Calculated properties

- cubic AuCs [Pm-3m], at p = 3 GPa: GGA-PBEsol atomic volume 31 Å3/atom [measured: AuCs (Pm-3m) at ambient pressure: volume = 38.71 Å³/atom (diffraction)]
- zinc-blende CdTe [F-43m], -3% uniaxial strain along [111]: revTPSS atomic volume 35 Å3/atom [measured: unstrained CdTe (F-43m): volume = 34.01 Å³/atom (diffraction)]
- tetragonal InPPt₅ [P4/mmm]: r2SCAN meta-GGA atomic volume 16 Å3/atom
- AlB2-type B₂Lu: r2SCAN meta-GGA atomic volume 11 Å3/atom [measured: volume = 11.26 Å³/atom (diffraction)]
- orthorhombic CLi [Immm], at p = 4 GPa: PBE+D3 atomic volume 11 Å3/atom [measured: CLi (Immm) at ambient pressure: volume = 11.99 Å³/atom (diffraction)]
- zincblende BP [F-43m]: PBEsol+D3(BJ) atomic volume 11 Å3/atom [measured: volume = 11.77 Å³/atom (diffraction)]
- NbVB [P3m1]: PET-OMAD-S (machine-learned potential) atomic volume 13 Å3/atom
- tetragonal Ge₃Si [P-4m2]: GGA-PBE atomic volume 23 Å3/atom
- NTi, ε_[110] = -3.6%, uniaxial: SevenNet-0 (machine-learned potential) atomic volume 9 Å3/atom [measured: unstrained NTi (Fm-3m): volume = 9.49 Å³/atom (diffraction)]
- lonsdaleite Si: GGA-PBEsol atomic volume 20 Å3/atom [measured: Si (Fd-3m): volume = 20.02 Å³/atom (diffraction)]
- rocksalt AsSc [Fm-3m]: GGA-PBE atomic volume 21 Å3/atom [measured: volume = 20.39 Å³/atom (diffraction)]
- trigonal Al₂As₂GaP [P3m1]: GFN1-xTB (tight binding) atomic volume 22 Å3/atom
- rhombohedral Ba₂N [R-3m]: r²SCAN+rVV10 atomic volume 35 Å3/atom [measured: volume = 35.03 Å³/atom (293 K, diffraction)]
- cubic CoRuSi [F-43m]: PET-OMat-S (machine-learned potential) atomic volume 14 Å3/atom
- trigonal CdO₆P₂ [P-31m]: DFT-LDA atomic volume 9 Å3/atom [measured: CdO6P2 (C2/c): volume = 13.41 Å³/atom (296 K, diffraction)]
- Li2PdO2 [Immm], -0.75% uniaxial strain along [010]: LAK atomic volume 11 Å3/atom [measured: unstrained Li2PdO2 (Immm): volume = 10.41 Å³/atom (diffraction)]
- B2NP [Pmc21]: PET-OMat-S (machine-learned potential) atomic volume 9 Å3/atom
- cubic AsB, under biaxial strain of +3% in the (001) plane: GGA-PBEsol atomic volume 14 Å3/atom [measured: unstrained AsB (F-43m): volume = 13.63 Å³/atom (diffraction)]
- Pt: GFN1-xTB (tight binding) atomic volume 17 Å3/atom [measured: volume = 15.09 Å³/atom (diffraction)]
- TeZn, under biaxial strain of +1% in the (001) plane: GGA-PBEsol atomic volume 28 Å3/atom [measured: unstrained TeZn (F-43m): volume = 28.22 Å³/atom (diffraction)]
- CaCN2 [R-3m], -0.75% biaxial strain in the (0001) plane: WC atomic volume 14 Å3/atom [measured: unstrained CaCN2 (R-3m): volume = 14.54 Å³/atom (diffraction)]
- trigonal MgO₃Zn₂ [P3m1]: PBE+U atomic volume 12 Å3/atom
- L12 Ir₃Zr [Pm-3m], under biaxial strain of +1.5% in the (001) plane: GGA-PBEsol atomic volume 15 Å3/atom [measured: unstrained Ir3Zr (Pm-3m): volume = 15.29 Å³/atom (diffraction)]
- cubic N₄NbV₃ [Pm-3m]: PET-OMat-S (machine-learned potential) atomic volume 10 Å3/atom
- rock-salt BaTe [Fm-3m], -2% biaxial strain in the (110) plane: DFT-LDA atomic volume 40 Å3/atom [measured: unstrained BaTe (Fm-3m): volume = 42.62 Å³/atom (diffraction)]
- tetragonal SeTeZn₂ [P-4m2], ε_[001] = +2%, uniaxial: GGA-PBEsol atomic volume 25 Å3/atom
- zinc-blende ZnS [F-43m]: GGA-PBE atomic volume 20 Å3/atom [measured: volume = 19.84 Å³/atom (diffraction)]
- HfSi2 [Fddd]: GGA-PBE atomic volume 16 Å3/atom [measured: HfSi2 (Cmcm): volume = 16.23 Å³/atom (diffraction)]
- rhombohedral Sb, under biaxial strain of -0.75% in the (10-10) plane: PET-MAD-S 1.6 (machine-learned potential) atomic volume 31 Å3/atom [measured: unstrained Sb (R-3m): volume = 29.96 Å³/atom (4 K, diffraction)]
- cubic AlLi₂Rh [F-43m]: DFT-LDA atomic volume 13 Å3/atom [measured: volume = 13.57 Å³/atom (diffraction)]
- antifluorite Na₂S, under biaxial strain of -1% in the (001) plane: GGA-PBEsol atomic volume 23 Å3/atom [measured: unstrained Na2S (Fm-3m): volume = 23.39 Å³/atom (diffraction)]
- half-Heusler HfNiSi, at p = 2 GPa: GGA-PBEsol atomic volume 15 Å3/atom